Calculated properties

NaGdMgWO6 (P21)
functional: r²SCAN
average volume per atom: 11.6 Å3/atom

Hg8Zn3TiTe12 (mercury zinc titanium telluride) (#1)
functional: r²SCAN+rVV10
average volume per atom: 32.8 Å3/atom

Zn4Si2O7(OH)2·H2O (Imm2)
functional: r²SCAN
average volume per atom: 11.5 Å3/atom
observed: volume 11.48 Å³/atom (diffraction)

PrScS3 (praseodymium scandium sulfide) (#62)
functional: r²SCAN
average volume per atom: 22.6 Å3/atom